How well do first-principles methods describe Tm4Si2O7S3 (I41/amd)?

### Volume
| source | value | notes |
|---|---|---|
| hybrid DFT (HSE06) | 13.92 Å³/atom | calculated |
| DFT (r2SCAN) | 13.89 Å³/atom | calculated |
| expt. | 14.05 Å³/atom | diffraction |

### Density
| source | value | notes |
|---|---|---|
| DFT (r2SCAN) | 7.02 g/cm³ | calculated |
| hybrid DFT (HSE06) | 7.01 g/cm³ | calculated |
| expt. | 6.942 g/cm³ | calculated from X-ray cell |